| Crystal | Space group | Case | Functional | Remark | Result | lab value |
|---|---|---|---|---|---|---|
| B3 P1 Ta8 | P422 | - | SCAN+rVV10 | doubtful: it includes the strain energy of another functional's geometry | heat of formation -0.58 eV atom⁻¹ | - |
| F1 O2 Se1 Tl1 | P2_1/m | - | SevenNet-0 (machine-learned potential) | - | volume 22.9 Å³ per atom | - |
| chalcopyrite CuAlS2 | I-42d | P substituting for Cu, 1 in 8 | HLE16 | - | calculated largest E_g near the Fermi energy 1.707 eV; calculated HOMO-LUMO energy gap ΔE_HL 1.707 eV | undoped CuAlS2 (I-42d): band gap = 3.49 eV (300 K, optical) |
| C1 V3 | Pmmn | - | GAM | - | electronic density of states near the Fermi level (within about 0.4 eV) 0.651 states/eV per atom | - |